Simulation summary

Mn1 O4 Sn1 [I41md] was studied in r²SCAN+U, where its volume per atom equals 10.7 A^3/atom.
CaScNi3Si4 [Cmcm] was studied in r2SCAN, where its volume per atom equals 14.9 A^3/atom.
Within r2SCAN, B5 C1 Na1 [P4mm] (no spin) is found to have a volume per atom of 9.6 A^3/atom.
Within r²SCAN+U+rVV10, Br5 Mn1 Ru1 [C2/m] is found to have a volume per atom of 26.9 A^3/atom.
Bi3 Sr4 [I-43d] was studied in PBE, where its volume per atom equals 38.1 A^3/atom. In the lab, it shows a volume of 36.81 Å³/atom (diffraction).
Na1 O4 Ti2 [P2/m] was studied in r²SCAN+U, where its volume per atom equals 12.4 A^3/atom. When Na1 O4 Ti2 (Pnma) is measured, the volume is 10.51 Å³/atom (diffraction).
titanium(II) sulfide [Pm-3m] was studied in PBE, where its volume per atom equals 14.2 A^3/atom. As measured, TiS (R-3m) has a volume of 14.86 Å³/atom (diffraction).
Ca1 Ni1 O6 Se2 [P21/c] was studied in r²SCAN+U, where its volume per atom equals 12.6 A^3/atom.
Within r²SCAN+U, Co2 O3 Sr1 [Cmc21] is found to have a volume per atom of 14.3 A^3/atom.
Ba1 Cu1 P1 [P63/mmc] was studied in r²SCAN+rVV10, where its volume per atom equals 23.0 A^3/atom.
Within HSE06, potassium chlorate(VII) [Pnma] is found to have a volume per atom of 15.8 A^3/atom. When it is measured, the volume is 14.80 Å³/atom (120 K, diffraction).
Within r2SCAN, CeSc4GaAl4 [R-3m] is found to have a volume per atom of 20.4 A^3/atom.
Within r²SCAN+D4, dibromogermane [P21] is found to have a volume per atom of 25.2 A^3/atom.
Within PBE, Ga1 Mg2 [P-62m] is found to have a volume per atom of 20.3 A^3/atom. As measured, Ga1 Mg2 (P-62c) has a volume of 20.15 Å³/atom (diffraction).
Within r²SCANh, Zn3MoN4 [I-42m] is found to have a volume per atom of 12.0 A^3/atom. When Zn3MoN4 (Pmn21) is measured, the volume is 12.33 Å³/atom (295 K, diffraction).
Ba1 Cs1 S4 V1 [P21/m] was studied in PBE, where its volume per atom equals 32.7 A^3/atom.
Within PBE, Co1 H6 K2 Li1 [P-3m1] is found to have a volume per atom of 13.2 A^3/atom.
Within r2SCAN, Ag2 Ni1 O2 [C2/m] is found to have a volume per atom of 11.9 A^3/atom. In experiments on it, the volume is 11.82 Å³/atom (diffraction).
Within r2SCAN, KFe3O6·2H2O [P1] is found to have a volume per atom of 9.9 A^3/atom.
N1 O3 P1 Si1 [R3] was studied in r2SCAN, where its volume per atom equals 17.9 A^3/atom.
Within PBE, Ce3 Ni2 Si8 [Cmmm] is found to have a volume per atom of 17.2 A^3/atom. As measured, Ce3 Ni2 Si8 (Cmmm) has a volume of 17.04 Å³/atom (diffraction).
Within r2SCAN, K6Cu2Sn5Sb7 [P3m1] (no spin) is found to have a volume per atom of 34.2 A^3/atom.
Within PBE, Ni2AlSi [Pmc21] is found to have a volume per atom of 12.7 A^3/atom.
Mn4 Si1 [R-3m] was studied in r2SCAN, where its volume per atom equals 13.4 A^3/atom.
F4 Fe1 Rb2 [I4/mmm] was studied in HSE06, where its volume per atom equals 17.7 A^3/atom.
FeCrO2(OH)2 [P21/c] was studied in r²SCAN+rVV10, where its volume per atom equals 7.8 A^3/atom.
Within r2SCAN, KBPO4F [Cc] is found to have a volume per atom of 13.2 A^3/atom.
La(OH)3·5H2O [P1] was studied in r²SCAN+rVV10, where its volume per atom equals 8.6 A^3/atom.
Within r²SCAN+rVV10, Ba(OH)Cl·2H2O [P4/nmm] is found to have a volume per atom of 11.4 A^3/atom.
Within PBE, C1 Ce1 Se1 Y1 [R3m] is found to have a volume per atom of 20.9 A^3/atom.
Co3 I14 Li6 [P-1] was studied in r²SCAN+rVV10, where its volume per atom equals 29.4 A^3/atom.
Within PBE, rubidium hexafluoroantimonate [I41] is found to have a volume per atom of 35.9 A^3/atom.